Calculated properties

According to hybrid DFT (HSE06), triclinic KB3S5 (No. 1) (+2.4% strain applied along the [010] axis) has a calculated lowest direct bandgap of 3.657 eV, a total energy per atom referenced to zero strain of 4.709 meV/atom and a longitudinal stress in uniaxial tension (+) or compression (−) of 2.936 GPa.
At the PBEsol+D3 level, NaCuC2 (P4/mmm) shows an average volume per atom of 16 A^3/atom.
According to DFT (r2SCAN), AgAlSe2 (P-4m2) has a formation enthalpy of -0.7 eV/atom.
According to DFT (PBEsol), orthorhombic Sc3AlC (No. 65) has a near-Fermi-level density of states (DOS, window half-width ≈ 0.2 eV) of 0.617 states/eV per atom.
At the DFT (PBEsol) level, monoclinic RbAgSeTe2 (No. 15) shows a compression modulus of 28 GPa.
According to r²SCAN+rVV10, tetragonal Zr3TaSi4Te4 (No. 107) has a formation enthalpy of -0.8 eV/atom.
According to DFT (PBEsol), TiCoGe (P-6m2) has a total magnetic moment per atom of 0.1 Bohr magnetons per atom.
According to HISS, tetragonal ZnPbP2 (No. 122) has an average volume per atom of 23 A^3/atom.
According to DFT (PBEsol), trigonal ordered InP0.25As0.75 (No. 156) has an average volume per atom of 27 A^3/atom.
According to DFT (PBEsol), monoclinic ordered Cd0.2Hg0.8S0.2Se0.2Te0.6 (No. 8) has a transverse wave speed c_T in a polycrystalline solid of 1.390 km/s and a Debye temperature (elastic) of 148.0 K.
At the PET-MAD-S 1.6 (machine-learned potential) level, cubic LiAg2AlF6 (No. 225) shows a min. optical phonon freq. at Γ (imag. as negative) of -71.10 cm^-1.
According to hybrid DFT (HSE06), NaIn3P2Se2 (P-4m2) has a min. optical phonon freq. at Γ (imag. as negative) of 41.06 cm^-1.
According to DFT (r2SCAN), CuAu-ordered CuGaS2 (No. 115) (remark: without LO-TO splitting) has a highest Γ-point phonon frequency of 337 cm^-1. Measurements on CuGaS2 (chalcopyrite, I-42d) find a highest zone-centre phonon of 372 cm⁻¹ (Raman spectroscopy).
At the DFT-LDA level, monoclinic CdSn2I4Br2 (No. 12) (remark: doubtful: it includes the strain energy of another functional's geometry) shows a formation enthalpy of -0.9 eV/atom.
According to PET-OMat-S (machine-learned potential), cubic MgCu4Al (No. 216) has a compression modulus of 110 GPa.
At the PET-OMAD-S (machine-learned potential) level, tetragonal TaRh (No. 123) (lattice parameters set to TaPt values) shows a min. optical phonon freq. at Γ (imag. as negative) of 122.3 cm^-1.
According to DFT (r2SCAN), Si-III (P = 6 GPa) has a lattice constant a of 6.519 Å, a mass per unit volume of 2.694 g/cc, a ⟨d_NN⟩ of 2.300 Å, a smallest first-neighbour distance of silicon of 2.300 Å, a maximum first-shell bond length around silicon of 2.344 Å and a volume change of -5.562 %. When Si (Ia-3) at ambient pressure is measured, a = 6.636 Å (powder). When Si (Si-III (gamma), cubic, Ia-3) is measured, the density is 2.559 g/cm³ (metastable, after pressure release).
At the DFT (r2SCAN) level, tetragonal Ti2PdCu (No. 123) (lattice parameters set to Sc2PdCu values) shows a min. optical phonon freq. at Γ (imag. as negative) of -36.19 cm^-1.
At the DFT-LDA level, cubic LaAuCu4 (No. 216) shows an average volume per atom of 15 A^3/atom.
According to DFT (PBEsol), orthorhombic Ba2PdPtGe6 (No. 38) has a compression modulus of 83 GPa.
At the r²SCAN+rVV10 level, trigonal Sn2MoS3Te3 (No. 156) shows a min. optical phonon freq. at Γ (imag. as negative) of 15.93 cm^-1.
According to optPBE-vdW, tetragonal TaNi3Al2 (No. 123) has a min. optical phonon freq. at Γ (imag. as negative) of 106.9 cm^-1.
According to PET-MAD-S 1.6 (machine-learned potential), orthorhombic ordered InAs0.6Sb0.4 (No. 44) has a formation enthalpy of -0.3 eV/atom.
According to r²SCAN+D3(BJ), orthorhombic LaIBr2 (No. 36) has an average volume per atom of 35 A^3/atom.